| formula | symmetry | case | experiment | method | result |
|---|---|---|---|---|---|
| orthorhombic barium iron niobate | Amm2, #38 | (001) biaxial strain, ε = -1% | - | GGA-PBE | density of states within about 0.2 eV of the Fermi level 0.248 states/eV per atom; spin polarisation near the Fermi level -49.19 %; largest spin moment on one atom 3.535 μB; energy relative to the unstrained cell 2.411 meV/atom; mean in-plane stress, positive in tension -2.338 GPa |
| rhombohedral antimony | - | - | volume 30.21 Å³/atom (299 K, diffraction) | PBEsol+D3(BJ) | volume 28.0 Å³ per atom |
| orthorhombic Pb3HfZr2S9 | Cmmm, #65 | - | - | PET-MAD-S 1.6 (machine-learned potential) | energy of formation -1.19 eV per atom |
| monoclinic ordered Ge0.2Si0.8 | Cm, #8 | (100) biaxial strain, ε = +0.5% | - | Tersoff (force field) | energy relative to the unstrained cell 0.609 meV/atom; mean in-plane stress, positive in tension 0.940 GPa |